Benchmark for Ba3AlS4Br (Pnma)

### Volume
| source | value | notes |
|---|---|---|
| r2SCAN+rVV10 | 27.97 Å³/atom | calculated |
| measured | 27.84 Å³/atom | 296 K, diffraction |